Simulation summary

Task: estimate the PET-MAD-S 1.6+D3(BJ) (machine-learned potential) result for AtCl3 (Cmc2_1).
Answer: E_form -0.5 eV per atom

Task: estimate the DFT (r2SCAN) result for the (110) surface of CoCuInBi (Pmc21) (6.4 Å film).
Answer: electron work function 4.1 eV

Task: estimate the TM result for MnSb2S4 (P-1) (remark: not the ground state).
Answer: largest atomic spin magnetic moment 4.305 μB

Task: estimate the hybrid DFT (HSE06) result for neutral Vac_Se (next to 1 Y) in CaYSe2F (P4/nmm) (30-atom supercell).
Answer: theoretical widest gap in the density of states around EF 0.520 eV and theoretical energy of the lowest unoccupied state relative to the highest occupied state 0.000 eV

Task: estimate the DFT (r2SCAN) result for the (101) surface of Ru2IrCuAl2 (P4/mmm) (8.4 Å film).
Answer: E_surf 2.6 J/m2

Q: What does DFT (r2SCAN) give for the (100) face of Ca2Ir2Ga (Immm) (film thickness 4.0 Å)?
A: The electron work function is 3.4 eV.

Q: What does DFT (r2SCAN) give for Ti6As2O (C2/m)?
A: The mean separation ⟨d⟩ between arsenic and its 8 closest neighbors is 2.599 Å.

Q: What does r²SCAN+rVV10 give for neutral Ge_Mg in MgRuCoGe (F-43m) (32-atom supercell)?
A: The electronic density of states near the Fermi level (within about 0.4 eV) is 0.352 states/eV per atom.

Task: estimate the SevenNet-l3i5 (machine-learned potential) result for BaCuBSe3 (C2/m).
Answer: average volume per atom 25 Å3/atom

Task: estimate the r²SCAN+D3(BJ) result for neutral Vac_O (site 6 of 7) in Rb2Ti6O13 (rubidium hexatitanate) (C2/m) (relative to the pure elements, supercell of 42 atoms) (remark: doubtful: it includes the strain energy of another functional's geometry).
Answer: defect formation energy 5.8 eV

Q: What does DFT-PBEsol give for BaSr2Pd (Cmcm)?
A: The electronic density of states near the Fermi level (within about 0.4 eV) is 0.727 states/eV per atom.

Task: estimate the DFT-PBEsol result for Mg6Bi2N (Fm-3m).
Answer: compression modulus 52 GPa

Q: What does DFT (r2SCAN) give for the (100) face of Ta2Ge (Pnma) (film thickness 6.8 Å)?
A: The electron work function is 3.5 eV.

Q: What does DFT (LDA) give for neutral Zn_Mg in MgCdZn2O4 (P-42m) (relative to the pure elements, supercell of 32 atoms) (remark: doubtful: it includes the strain energy of another functional's geometry)?
A: The defect formation energy is 2.2 eV.

Q: What does HSE12s give for the (11-20) face of Cr2AlC (chromium aluminum carbide) (R-3m) (film thickness 5.6 Å)?
A: The electronic density of states near the Fermi level (within about 0.2 eV) is 0.291 states/eV per atom, the spin polarization around the Fermi energy is 6.42 % and the largest atomic spin magnetic moment is 3.060 μB.

Task: estimate the PBEsol+SOC result for hexagonal perovskite Ba5Nb4O15.
Answer: theoretical widest gap in the density of states around EF 2.817 eV and theoretical energy of the lowest unoccupied state relative to the highest occupied state 2.817 eV
In the lab, Ba5Nb4O15 (P-3m1) shows a band gap of 3.59 eV (powder, UV-vis diffuse reflectance).

Task: estimate the hybrid DFT (HSE06) result for the (110) surface of MnCu2Al Heusler alloy (Fm-3m) (4.1 Å film).
Answer: theoretical energy band gap 0.0 eV
Experimentally, bulk MnCu2Al (Heusler, Fm-3m) has a band gap of 0 eV (metallic, no gap).

Task: estimate the r²SCAN+rVV10 result for Co3AlSi5 (C2/c) (remark: doubtful: it includes the strain energy of another functional's geometry).
Answer: E_form -0.4 eV per atom

Q: What does DFT (LDA) give for the (001) face of Zr2MoSi6 (C222) (film thickness 6.7 Å)?
A: The electronic density of states near the Fermi level (within about 0.2 eV) is 0.635 states/eV per atom.

Task: estimate the hybrid DFT (HSE06) result for the (010) face of Ba6O5F (C2/m) (film thickness 5.8 Å).
Answer: electronic density of states near the Fermi level (within about 0.2 eV) 0.288 states/eV per atom

Q: What does hybrid DFT (HSE06) give for neutral Vac_Nb in Nb2CN (Cmc2_1) (relative to the pure elements, supercell of 32 atoms) (remark: doubtful: it includes the strain energy of another functional's geometry)?
A: The defect formation energy is 4.6 eV.

Q: What does DFT-PBEsol give for the (110) surface of Hf3SiN (Cmcm) (12.9 Å film)?
A: The electronic density of states near the Fermi level (within about 0.2 eV) is 0.637 states/eV per atom.

Q: What does PBEsol+U give for trirutile zinc tantalate?
A: The theoretical widest gap in the density of states around EF is 2.893 eV and the theoretical energy of the lowest unoccupied state relative to the highest occupied state is 2.893 eV.
In experiments on ZnTa2O6 (Pbcn), the band gap is 4.36 eV.

Task: estimate the DFT-PBEsol result for Y2Pt2In3 (C2/m).
Answer: compression modulus 102 GPa

Task: estimate the DFT-PBEsol result for the (010) face of Rb4NiO4 (C2/m) (film thickness 6.3 Å).
Answer: ionization energy 1.3 eV

Q: What does DFT (LDA) give for Fe3PtNi4 (Cmmm) (remark: doubtful: it includes the strain energy of another functional's geometry)?
A: The E_form is 0.0 eV per atom.

Q: What does hybrid DFT (HSE06) give for the (110) face of Ca4Al2N (I4_1/amd) (film thickness 6.8 Å) (remark: doubtful: it includes the strain energy of another functional's geometry)?
A: The E_surf is 0.9 J/m2.

Q: What does hybrid DFT (HSE06) give for the (100) face of PtPdZn4 (C2/m) (film thickness 8.1 Å)?
A: The theoretical energy band gap is 0.0 eV.

Task: estimate the HSEsol result for neutral Vac_Cd (site 1 of 6) in Cd8S5SeTe2 (Pmm2) (32-atom supercell).
Answer: theoretical energy of the lowest unoccupied state relative to the highest occupied state 0.000 eV, net spin magnetization integrated over the cell 2 μB and largest atomic spin magnetic moment 0.344 μB

Task: estimate the r²SCAN+SOC result for the (001) surface of ZrTaSi (I4/mmm) (21.9 Å film).
Answer: electron work function 3.1 eV

Q: What does vdW-DF-C09 give for Ba substituting for Ca in CaGe2O5 (P-1) (1 in 4) (remark: doubtful: it includes the strain energy of another functional's geometry)?
A: The substitution energy E_sub is 0.9 eV.

Task: estimate the hybrid DFT (HSE06) result for a neutral Y vacancy in Mg3Y2Cu (R-3m) (24-atom cell, from the pure elements) (remark: doubtful: it includes the strain energy of another functional's geometry).
Answer: defect formation energy 1.8 eV